Computed values

* Ca4Cl5F3 in Pm: PBEsol Debye temperature from elastic constants 271.7 K
* Ca3Sn2PbTe6 in C2/m, -0.5% (001) biaxial strain: PET-OMAD-S (machine-learned potential) strain-induced change in total energy 0.409 meV/atom, mean in-plane stress (negative in compression) -0.418 GPa
* MgAgF4 in I4/mcm: PBEsol cell volume per atom 11.6 Å^3/atom
* K3Cd2Cl7 in I4/mmm: LC-ωPBE theoretical smallest valence-to-conduction band gap at the same k-point 9.982 eV
* Cu2Al2SeS3 in C2: HSE06 lattice parameter along the a axis 11.88 Å, unit-cell parameter b 5.406 Å, c-axis lattice parameter 5.420 Å, ρ_calc 3.804 g cm⁻³, ⟨dNN⟩ 2.296 Å, β (conventional cell) 116.7 °
* AlGaSe4 in P1: rVV10 largest normal-mode wavenumber at the simulation cell's Brillouin-zone center 401.3 cm-1, energy of mixing ΔE_mix (reference states: GaSe2 and AlSe2, both in space group P-1) 1.603 meV/atom
* Al2LaCu in F-43m: r2SCAN cell volume per atom 19.8 Å^3/atom
* La4N2S3 in C2/c, uniaxially strained by +3% along [010], zero transverse strain: r2SCAN lowest ω_opt(Γ) (< 0 if imaginary) 65.19 cm-1, relative permittivity εr (electronic contribution, averaged over directions) 6.217, polarization-averaged long-wavelength refractive index 2.493
* Rb2Cd2SSe2 in C2/m: optB88-vdW electron effective mass m* 0.21 mₑ
* BaSrLaTaO6 in Cm: OFR2 formation enthalpy -3.21 eV atom⁻¹
* ZnSnSSe in R-3m: PET-MAD-S 1.6 (machine-learned potential) G_Hill 23.13 GPa, polycrystalline Young's modulus (Hill) 62.42 GPa, c11 96.85 GPa, c12 58.45 GPa, c13 50.10 GPa, c33 110.9 GPa
* TiMn2 in I4/mmm: HSE06 cell volume per atom 12.1 Å^3/atom; vs expt.: TiMn2 (P63/mmc): volume = 13.27 Å³/atom (diffraction)
* BiAsO4 in I41/a, -1% biaxial strain in the (110) plane: mTASK theoretical smallest valence-to-conduction band gap at the same k-point 4.568 eV
* Be2PN3 in Cmc2_1, 2.5 GPa: r2SCAN cell volume per atom 7.7 Å^3/atom
* ordered HgS0.25Se0.75 in P-4m2: LAK (remark: doubtful: it includes the strain energy of another functional's geometry) formation enthalpy -0.05 eV atom⁻¹
* CsK4CuO2Se in P4/mmm, +1.5% [001] uniaxial strain: r2SCAN lowest ω_opt(Γ) (< 0 if imaginary) 51.25 cm-1, relative permittivity εr (electronic contribution, averaged over directions) 3.189, polarization-averaged long-wavelength refractive index 1.786